DFT results

Formula  Space group  Case  Theory  Mean atomic volume [Å^3/atom]  measured
TeSe$_{2}$  P4$_{3}$2$_{1}$2  -  GGA-PBE  32.2  -
SnSi$_{3}$Ge$_{4}$  Amm2  +2.4% [010] uniaxial strain  GGA-PBEsol  23.3  -
monoclinic WP$_{2}$  -  +1.6% [010] uniaxial strain  GGA-PBEsol  14.6  unstrained WP2 (C2/m): volume = 14.60 Å³/atom (diffraction)
HfSnS$_{4}$  Cmmm  -  GGA-PBE  23.4  -
GaAl$_{2}$As$_{2}$P  Cm  +1.2% [100] uniaxial strain  GFN1-xTB (tight binding)  22.2  -
double perovskite Ba$_{2}$ZnMoO$_{6}$  -  -  revPBE  14.0  -
Ni3ZnN  Pm-3m  -  GGA-PBE  10.7  -
TaNbAsP  Pmm2  -  PET-OMAD-S (machine-learned potential)  16.3  -
In$_{2}$GaPAs$_{2}$  I$\bar{4}$m2  -  PET-OMat-S+D3(BJ) (machine-learned potential)  25.7  -
HgZnSeTe  R3m  -  r²SCAN  28.8  -
Pb$_{3}$C$_{2}$Ge  P3m1  -  PET-MAD-S 1.6 (machine-learned potential)  23.0  -
rock salt NaCl  -  -  DFT-LDA  20.6  volume = 22.19 Å³/atom (diffraction)
CaScSi  P4/nmm  -  MACE-MPA-0 (machine-learned potential)  24.2  -
FeCo2Ni4Au  Pmm2  +1% biaxial strain in the (100) plane  MACE-MPA-0 (machine-learned potential)  12.1  -
TaNbN$_{2}$  P$\bar{6}$m2  +4.5% [11$\bar{2}$0] uniaxial strain  PET-OMat-S (machine-learned potential)  11.3  -
BaHfZn$_{2}$  P4/mmm  +1% [110] uniaxial strain  GGA-PBEsol  22.7  -